First-principles data

compound & space group & case & measured & theory & remark & result \\
\hline
BaGa4Se7 & Pc & - & volume = 26.01 Å³/atom (93 K, diffraction) & RPBE & - & cell volume per atom 30 Å3/atom \\
barium gadolinium indium telluride Ba$_2$GdInTe$_5$ & Cmc2$_1$ & - & - & r²SCAN+D3 & - & spin contribution to the Gd magnetic moment 7.02 μ_B \\
cesium mercury selenide Cs$_2$HgSe$_2$ & Pbam & - & optical gap = 3.0 eV (at an unstated temperature, by diffuse reflectance, on a powder) & RPBE & - & computed energy gap 1.8 eV \\
antifluorite dimagnesium plumbide & - & - & C44 = 30.9 GPa & r²SCAN+rVV10 & - & elastic stiffness constant C$_{33}$ 81.4 GPa; elastic stiffness constant C$_{44}$ 37.1 GPa; elastic stiffness constant C$_{66}$ 37.1 GPa \\
defect chalcopyrite zinc selenogallate & I-4 & on the r2SCAN structure & band gap = 2.2 eV (defect chalcopyrite, 298 K, approximate) & G0W0@HSE06 & - & computed energy gap 3.1 eV \\
rocksalt strontium monoselenide & - & - & zone-centre TO phonon = 141 cm⁻¹ & r²SCAN+D4 & without LO-TO splitting & highest phonon wavenumber at q = 0 (without LO–TO splitting) 138 1/cm \\
2H-WSe2 & P63/mmc & - & highest zone-centre phonon = 310 cm⁻¹ (resonant Raman scattering) & DFT (LDA) & without LO-TO splitting & highest phonon wavenumber at q = 0 (without LO–TO splitting) 310 1/cm \\
HgCr2S4 & Fd-3m & - & - & HSE06+D3 & D3 may have made this false & heat of formation -1.0 eV per atom \\
Ti3SiC2 & P63/mmc & - & Debye temperature = 804 K (polycrystal, from elastic constants) & HSE06+D3 & - & θ$_{Debye}$ 891 K \\
CuAs2O4 & P42/mbc & - & - & BEEF-vdW, Reuss's bound, as under hydrostatic pressure & - & compression modulus 11 GPa \\
BaMn2Sb2 & I4/mmm & - & - & DFT-r2SCAN & - & cell volume per atom 28 Å3/atom \\
zinc selenite (ZnSeO$_3$) & Pbca & - & volume = 13.40 Å³/atom (diffraction) & MACE-MPA-0 (a learned potential that was trained on PBE), at its own relaxed structure and not DFT's & - & cell volume per atom 14 Å3/atom \\
Ba$_4$Ge$_3$S$_9$Cl$_2$ & P6$_3$ & - & - & DFT-HSE06 & - & heat of formation -1.5 eV per atom \\
Cs$_2$W$_3$O$_9$(TeO$_3$) & P6$_3$ & - & - & DFT-r2SCAN & - & elastic stiffness constant C$_{33}$ 49.7 GPa; elastic stiffness constant C$_{44}$ 19.2 GPa; elastic stiffness constant C$_{66}$ 46.7 GPa \\
Pb$_5$S$_2$I$_6$ & C2/m & - & - & PBE+D3 & - & heat of formation -0.6 eV per atom \\
CsCl-type TmAu & Pm-3m & - & - & r²SCAN+D4 & - & heat of formation -1.0 eV per atom \\
rutile germanium(IV) oxide & - & - & band gap = 4.6 eV (rutile, single crystal, spectroscopic ellipsometry) & HSEsol & - & computed energy gap 4.0 eV \\
potassium indium sulfide KInS$_2$ & C2/c & - & - & PBE+D3 & - & a 10.994 Å; lattice parameter b 10.992 Å; unit-cell parameter c 15.064 Å; interaxial angle β 102.16 ° \\
diamond (carbon) & - & - & zone-centre TO phonon = 1332.4 cm⁻¹ (diamond, type IIb, first-order Raman peak, TO and LO degenerate, Raman scattering), zone-centre LO phonon = 1332 cm⁻¹ (diamond) & DFT-HSE06 & - & TO phonon frequency at Γ 1372 1/cm; ω$_{LO}$(q → 0) 1372 1/cm \\
KYbSiS$_4$ & P2$_1$ & on the r2SCAN structure & - & PBE0 & - & computed E$_g$^dir 2.82 eV \\
beryllium aluminium silicate (Be$_3$Al$_2$Si$_6$O$_{18}$) & P6/mcc & - & band gap = 8.9 eV (single crystal, 300 K, estimate from VUV reflection and luminescence excitation spectra) & HSEsol & - & computed energy gap 7.3 eV \\
sodium bromate & P2$_1$3, no. 198 & - & refractive index = 1.6168 (cubic, at 589 nm) & r²SCAN+D3 & of the electrons alone, at long wavelengths & index of refraction 1.65; birefringence 0.000 \\
Cr2AlC MAX phase & P63/mmc & - & - & vdW-DF-cx & - & cell volume per atom 11 Å3/atom \\
linnaeite (cobalt(II,III) sulfide) & - & - & formation enthalpy = -347.5 kJ/mol (linnaeite, 298 K) & DFT-HSE06 & - & heat of formation -0.6 eV per atom \\